Compound & Space group & System & Method & Remark & Result & expt. \\
\hline
PbSiC$_2$ & P6$_3$mc & - & PBE & - & compression modulus 133 GPa & - \\
rock-salt TaC & - & uniaxial strain ε = -1.5% along [001] & PBEsol & - & volume per atom 10.8 Å^3/atom & unstrained TaC (Fm-3m): volume 11.04 Å³/atom (diffraction) \\
indium gallium aluminum oxide In$_2$GaAlO$_6$ & R3 & +2.4% biaxial strain in (0001), no Poisson relaxation & PBEsol & doubtful & reciprocal of the direction-averaged inverse hole effective mass 1.984 m_0; strain energy per atom 17.91 meV atom⁻¹ & - \\
niobium oxide Nb$_2$O$_5$ & Pmmn & uniaxial strain ε = -2% along [001] & CHGNet 0.3.0 (machine-learned potential) & - & volume per atom 14.4 Å^3/atom & unstrained Nb2O5 (C2/c): volume 11.91 Å³/atom (diffraction) \\